Simulation summary

Co1 Mo1 Ta6 W4 [Imm2] was studied in HSE06, where its volume equals 16.3 Å³ per atom. Within rSCAN, As2 Cd2 Cs1 K1 [P3m1] is found to have a volume of 35.7 Å³ per atom. La4 P1 Se3 [I4/mmm] (+1.5% biaxial strain in the (001) plane) was studied in PBEsol, where its volume equals 27.8 Å³ per atom. Al2 C2 Hf1 Zr3 [P-3m1] was studied in SevenNet-l3i5 (machine-learned potential), where its volume equals 17.4 Å³ per atom. Within PBEsol, kesterite-type Cu₂ZnSnS₄ (at 4 GPa) is found to have a volume of 18.6 Å³ per atom. Experiment gives Cu2ZnSnS4 (I-4) at ambient pressure a volume of 20.02 Å³/atom (293 K, diffraction). Within r²SCAN-L, ψ-Au₃In₂ is found to have a volume of 22.0 Å³ per atom. Within PBEsol, Cu2CdGeSe2Te2 [P1] is found to have a volume of 25.2 Å³ per atom. Within PBEsol, Cu2ZnGeS4 [P1] is found to have a volume of 18.2 Å³ per atom. Within PBEsol, MnInF6 [R-3m] (remark: doubtful) is found to have a volume of 11.8 Å³ per atom. As1 Ni1 Zn1 [Pmn2₁] was studied in r2SCAN, where its volume equals 14.6 Å³ per atom. omega-phase Ti (-0.5% uniaxial strain along [0001]) was studied in rMS-RPBEl, where its volume equals 17.1 Å³ per atom. As measured, unstrained Ti (P63/mmc) has a volume of 17.64 Å³/atom (diffraction). Be4 Mg2 Se1 Te5 [Cm] was studied in r2SCAN, where its volume equals 25.1 Å³ per atom. Within r²SCAN+D3(BJ), Li1 Lu2 Nb1 O6 [P2₁/c] is found to have a volume of 11.4 Å³ per atom. Within EAM (force field), Cu3CoPtNi [P4mm] (remark: doubtful: it relaxed to a cell whose proportions differ from the given one's by over 8%) is found to have a volume of 11.8 Å³ per atom. Within EAM (force field), Ag6 Al1 Co1 [P4/mmm] is found to have a volume of 16.2 Å³ per atom. Rh6PdCu [C2/m] (C2/m order with 50% unlike pairs) was studied in PBEsol, where its volume equals 13.4 Å³ per atom.